Computed values

crystal; space group; system; theory; remark; result; lab value
NbMoS2Se2; Pm; -; rVV10; -; volume 20.7 Å³/atom; -
monoclinic Cd₄SeSTe₂; Pm, No. 6; -; DFT (PBEsol); -; "density 5.589 g/cm³; mean distance to the nearest neighbour 2.629 Å; mean distance from S to its 4 nearest neighbours 2.580 Å; mean distance from Se to its 4 nearest neighbours 2.676 Å"; -
rhombohedral LuOF (lutetium oxyfluoride); R-3m, No. 166; (0001)-oriented surface, 12.4 Å thick film; DFT-LDA; -; electron affinity 2.30 eV; -
tetragonal SnO₂ (tin dioxide); I-42d, No. 122; (110)-oriented surface, 6.2 Å thick film; DFT (PBE); -; surface energy 0.45 J/m2; -
trigonal Ga₃PSb₂; P3m1, No. 156; point defect Gaᵢ⁰, 24 atoms/cell; DFT (PBEsol); -; density of states within about 0.4 eV of the Fermi level 0.137 states/eV per atom; -
3C-silicon carbide(110) surface; -; 6.2-Å-thick slab passivated with hydrogen; DFT-LDA; -; ionization potential 5.14 eV; -
W2S3Se; P2/m; sheet, 4 layers; PBE0@PBE; -; theoretical smallest direct gap 2.688 eV; -
1T-tin diselenide; -; two-dimensional structure, 5-layer; r2SCAN meta-GGA; -; ionization potential 6.13 eV; -
trigonal In₃GaTe₂Se₂; P3m1, No. 156; point defect I_Te (next to 3 Ga), 1 in every 8 substituted; PBE+D3(BJ); -; "lattice constant a 4.135 Å; lattice constant c 16.66 Å; mean distance from the doped site to its 3 nearest neighbours 2.877 Å; change in volume per atom 1.047 %"; -
monoclinic GeC₃O₈; C2, No. 5; point defect N_O (site 4 of 4), 12.5% N-doped; DFT (PBEsol); -; "theoretical widest gap near the Fermi level 2.932 eV; theoretical gap between filled and empty levels 0.543 eV"; -
monoclinic In₃PAsSb; Pm, No. 6; point defect As_In⁰ (site 1 of 6), 24-atom cell, chemical potentials of the pure elements; DFT-LDA; doubtful: it includes the strain energy of another functional's geometry; formation energy 1.37 eV; -
NbWSe4; P-6m2; Mo substituting for W, 1 in 4; r2SCAN+rVV10; -; density of states within about 0.4 eV of the Fermi level 0.377 states/eV per atom; -
NiS (nickel(II) sulfide); -; (001) slab, roughly 14 Å in thickness, outermost S sites occupied by Te; DFT (PBEsol); -; work function 4.10 eV; -
monoclinic Hf₂ZrS₄Se₂; C2/m, No. 12; two-dimensional structure, 1 layer thick; PBE+D3(BJ); -; "mean distance to the nearest neighbour 2.573 Å; height between the outermost atoms 3.236 Å; lattice constant a 3.667 Å; lattice constant b 19.02 Å"; -
W4S7Se; P3m1; neutral W vacancy (site 1 of 4), 48-atom cell; PBE+D3(BJ); -; "mean outward shift of the defect site's first shell of neighbours 0.002 Å; largest shift of a host atom 0.079 Å"; -
monoclinic Sb₄S₃Se₃; Pm, No. 6; point defect V_S⁰ (site 2 of 6), 40 atoms/cell; HSE06@PBE; -; "theoretical widest gap near the Fermi level 1.341 eV; theoretical gap between filled and empty levels 1.341 eV"; Sb4S3Se3 (alloy, Pnma): band gap = 1.33 eV (nanostructure, optical absorption)